Computed values

Measurements on SiN (phase not stated) find a density of 3.17 g/cm³ (silicocyanogen, (Si2N2)x). With r²SCAN, we obtain for SiN (#194) a density of 2.91 g/cm³, an energy above competing phases of 303 meV/atom and a cohesive energy of 5.55 eV/atom.
With r²SCAN, we obtain for a Co2ZrAl(110) slab (#225) a surface energy of 2.22 J/m².
With r²SCAN, we obtain for the (1-12) surface of Sn2(AsO4)(PO4)(OH)2·2H2O (P1) a surface energy of 0.64 J/m².
With HSE06, we obtain for LiCoC4O4 (#215) a computed least direct gap of 5.39 eV.
With r²SCAN, we obtain for LiSr2OsO6 (I4/m) a volume of 12.1 Å³ per atom.
With r²SCAN, we obtain for Li4MgGa2SnO8 (#78) a density of 4.90 g/cm³, an energy above competing phases of 40 meV/atom and a cohesive energy of 4.69 eV/atom.
With r²SCAN, we obtain for type-I clathrate Ba4Zn3Ge20 a computed band gap of 0.00 eV.
With r²SCAN, we obtain for WRe5Ga6Si6 (#25) a bulk modulus of 217 GPa.
With r²SCAN+U+rVV10, we obtain for NiV2F12 (#148) a barrier to sliding of 1.47 meV/Å² and a barrier to sliding, at the harder gap if there are two of 1.47 meV/Å².
Measurements on YTe (Fm-3m) find a band gap of 0 eV (a metal, no gap). Calculations on NaCl-type YTe with r²SCAN yield a computed band gap of 0.00 eV.
Calculations on Na3Ge5TaO14 (#150) with r²SCAN yield a bulk modulus of 62 GPa.
In experiments on WO3 (P21/c), the volume is 13.24 Å³/atom (diffraction). With HSE06, we obtain for WO3 (#57) a volume of 13.9 Å³ per atom.
With r²SCAN, we obtain for a VAl2Ge(213) slab (#139) a surface energy of 1.28 J/m².
With r²SCAN, we obtain for the (032) surface of Hf4Zr3SbO16 (P1) (remark: may be polar) a surface energy of 1.25 J/m².
Calculations on the (01-12) surface of KTh2Te2Se (P-3m1) with GGA-PBEsol yield a surface energy of 0.52 J/m².
With r²SCAN+rVV10, we obtain for a PdIn2I8(001) slab (#12) a surface energy of 0.17 J/m².
Calculations on PrRh4Hg2B2 (#191) with r²SCAN, with faces that a learned potential relaxed and DFT didn't yield a formation energy of a 5 nm particle, from slabs that a learned potential relaxed and DFT didn't of -0.352 eV per atom.
With r²SCAN, we obtain for Na2Ga(SO4)F3 (#60) a formation energy of -2.33 eV per atom.
With r²SCAN, we obtain for the (11-21) surface of CuAu6Al2 (P-62m) (slab: large) an adsorption energy of OH by r2SCAN of -0.91 eV, an adsorption energy of COOH by r2SCAN of -1.20 eV and an adsorption energy of OH less that of COOH by r2SCAN of 0.29 eV.
Calculations on CdZnIn4Se4S4 (#216) with r²SCAN yield a shear modulus of 25 GPa and a Young's modulus of 66 GPa.
Calculations on the (20-1) surface of monoclinic GaTe (C2/m) with r²SCAN+D4 yield a surface energy of 0.11 J/m².
With r²SCAN, we obtain for Ti2TcNi2Ga (P-3m1) a bulk modulus of 189 GPa.
With HSE06, we obtain for CuTcO4 (#63) a computed band gap of 1.02 eV.
With r²SCAN+rVV10, we obtain for a TlErZnS3(010) slab (#63) (remark: 4f levels left out) a semilocal ionisation energy of 4.75 eV and a semilocal electron affinity of 2.10 eV.